First-principles data

* β-ditantalum nitride, neutral O interstitial defect (O_i), 27-atom cell, Ta-rich: DFT (PBE) ΔE_f -1.51 eV
* PtInGa(110) (F-43m), 8.7 Å film: PET-OMat-S (machine-learned potential) specific surface energy 0.69 J m-2
* LiFe6Ge4(0001) (R-3m), 12.7 Å film: DFT (PBEsol) density of states within about 0.2 eV of the Fermi energy 0.750 states/eV per atom, largest single-site spin moment (m_max) 1.946 μB
* vacancy-ordered double perovskite potassium hexabromoplatinate(IV) (Fm-3m), (111) facet, 18.3 Å film: r2SCAN+rVV10 (remark: doubtful: it includes the strain energy of another functional's geometry) specific surface energy 0.15 J m-2
* AuAg3In (R3m), under +1.5% of biaxial strain in the (0001) plane: DFT (PBEsol) density of states within about 0.4 eV of the Fermi energy 0.316 states/eV per atom
* MgZn2Si3N6 (P31m): DFT (PBE) E_f -0.56 eV atom⁻¹
* Ni2STe (R3m): MACE-MPA-0 (machine-learned potential) (remark: doubtful: it includes the strain energy of another functional's geometry) E_f -0.14 eV atom⁻¹
* Mo2SSe2Te (P-3m1), Sb replacing Se (SbSe) (site 1 of 2), 1 in 12: PBE+D3(BJ) (remark: doubtful) total spin moment per cell 0.494 μB, largest single-site spin moment (m_max) 0.054 μB
* B2 CoFe(110) (Pm-3m), 7.9 Å film: DFT (PBEsol) avg. NN distance r_NN 2.379 angstrom, film thickness measured between the outermost atomic centers 5.989 angstrom, minimum atomic pair distance r_min 2.332 angstrom
* RuCoAl2 (R-3m), Sn replacing Al (SnAl) (next to 2 Co and 6 Ru), 25% Sn: DFT (PBEsol) density of states within about 0.4 eV of the Fermi energy 0.314 states/eV per atom
* PdSeS (P2_1/c), Ir replacing Pd (IrPd) (site 2 of 2), 12.5% Ir: DFT (PBEsol) calculated highest occupied to lowest unoccupied eigenvalue gap 0.000 eV
* quartz-type germanium dioxide: DFT (PBE) average volume per atom 14.4 Å³/atom [lab value: volume = 13.53 Å³/atom (diffraction)]
* ZrWC2 (P-6m2), (11-20) surface, 4.6 Å film: WC workfunction 3.23 eV
* WMoSe4 (Pmma), sheet, 3 layers: PBE+D3(BJ) avg. NN distance r_NN 2.532 angstrom, height difference Δz between the highest and lowest atoms 16.16 angstrom, average interlayer distance d 6.399 angstrom
* MnTe2 (manganese ditelluride) (Pa-3), (001) facet, 6.4 Å film: PET-OMat-S (machine-learned potential) specific surface energy 0.35 J m-2
* θ-Al2O3 (C2/m), (001) surface, 11.0 Å film: r2SCAN meta-GGA EA 3.25 eV [lab value: Al2O3 (phase not stated): electron affinity = 1.35 eV]
* Cu3Au-type TiZn3, neutral missing Ti atom (VTi), 32-atom cell, Ti-rich: PET-OMAD-S (machine-learned potential) ΔE_f 1.96 eV
* AuCuIn2O4(010) (C2/m), 6.6 Å film: DFT (PBEsol) ionization potential (IP) 4.74 eV
* Ti3Mo3Al2C4 (P3m1), Sn replacing Al (SnAl) (next to 6 Al and 6 Mo), 25% Sn: AM05 density of states within about 0.4 eV of the Fermi energy 0.460 states/eV per atom
* Sn2S3Se (Cm), sheet, 2 layers: DFT-LDA calculated E_g (direct) 1.056 eV
* AgCd(110) (Pm-3m), 11.7 Å film: r2SCAN meta-GGA density of states within about 0.2 eV of the Fermi energy 0.357 states/eV per atom
* melonite (nickel ditelluride), (10-10) facet, 9.9 Å film: DFT (PBEsol) avg. NN distance r_NN 2.501 angstrom, film thickness measured between the outermost atomic centers 8.625 angstrom, minimum atomic pair distance r_min 2.497 angstrom
* CdZnGe2O6 (R3): HSE06@PBE calculated max. energy gap near E_F 3.630 eV, calculated highest occupied to lowest unoccupied eigenvalue gap 3.630 eV
* Mg4ZnS5(100) (C2/m), 10.6 Å film: vdW-DF-cx EA 3.53 eV
* B6N3As2P (P31m): DFT (PBE) speed of sound (shear waves, polycrystal) 5.653 km s⁻¹, Θ_D (elastic) 878.0 K
* Ge2N2O (Imm2), (110) surface, 5.9 Å film: HSE06 hybrid DFT EA 4.67 eV
* WMoS4, Se replacing S (SeS) (next to 1 Mo and 2 W) in a sheet, 1 in 24: HSE06 hybrid DFT (remark: doubtful) ionization potential (IP) 6.19 eV
* Hf2ZrS6 (R-3), sheet, 1 layer: DFT (PBE) EA 5.20 eV
* Rb3TaO8 (I-42m), neutral missing Rb atom (VRb) (8-fold site), 24-atom cell, from the pure elements: DFT (PBE) (remark: doubtful: it includes the strain energy of another functional's geometry) ΔE_f 3.54 eV
* K2RhF6, (10-10) film, about 10 Å thick, with Na for the outermost K: r2SCAN meta-GGA (remark: doubtful: the run may have ended in a false, metastable or unconverged electronic or spin state) largest single-site spin moment (m_max) 0.541 μB
* CdMg2ZnTe4 (Pm): r2SCAN+D3(BJ) maximum phonon frequency at Γ (simulation cell) 263.9 1/cm, excess enthalpy over a mechanical mixture of Pm CdZn3Te4 and Pm CdMg3Te4 10.57 meV/atom
* stannite Cu2CdSnTe4, neutral missing Cu atom (VCu), 32-atom cell, from the pure elements: WC ΔE_f 0.00 eV